crystal; symmetry; theory; remark; formation energy [eV per atom]; experimental value
YAuCu; No. 107; r2SCAN+SOC; -; -0.56; -
MgCu₂S₂Se; No. 119; WC; -; -0.49; -
Hf₈Al₃Pb; No. 89; PET-OMat-S (machine-learned potential); -; -0.22; -
Mg₂Zn₂STe₃; No. 8; r²SCAN; -; -0.89; -
K3ClI2; P-3m1; HSE06; -; -1.79; -
AgGa₃As₂S₂; No. 115; HSE06; -; -0.52; -
Sc₆Co₃InGa₂; No. 65; PET-OMat-S (machine-learned potential); -; -0.47; -
ScIrGa₅; No. 123; MS1; -; -0.57; -
Hf₂CAs; No. 194; r²SCAN; -; -1.13; -
Co2Ni4In2BC; I4/mmm; SOGGA11; -; -0.17; -
CuSnP₂; No. 122; PET-MAD-S 1.6 (machine-learned potential); -; -0.02; -
HfRu₂Sb₂; No. 139; LDA; -; 0.12; -
MnFe3; Pm-3m; GGA-PBEsol; doubtful; 0.04; -
Eu₄PtPd; No. 12; r²SCAN; -; -0.62; -
WSnS₂Se₂; No. 164; HSE06; doubtful: it includes the strain energy of another functional's geometry; -0.26; -
NbPt₂S₂Se₄; No. 156; LDA; doubtful: it relaxed to a cell whose proportions differ from the given one's by over 8%; -0.59; -
TiWTaC₃; No. 156; SevenNet-l3i5 (machine-learned potential); -; -0.51; -
Al₂Se₃; No. 109; r²SCAN; -; -1.00; Al2Se3 (phase not stated): formation enthalpy = -542.7 kJ/mol (298 K)
K₃TaSeTe₃; No. 160; PET-OMat-S (machine-learned potential); -; -0.88; -
CsLi2As; R-3m; PET-MAD-S 1.6 (machine-learned potential); -; -0.72; -
cubic Pt₃Al; -; GGA-PBEsol; -; -0.71; Pt3Al (P4/mbm): formation enthalpy = -280 kJ/mol (quoted from the de Boer 1988 and Pretorius 1991 compilations)
In5P3As2; Imm2; LDA; -; -0.22; -
Ir₅Ni; No. 123; SevenNet-0 (machine-learned potential); -; 0.04; -
Ru5RhAl6; P4/mmm; HSE06; doubtful: it includes the strain energy of another functional's geometry; -0.93; -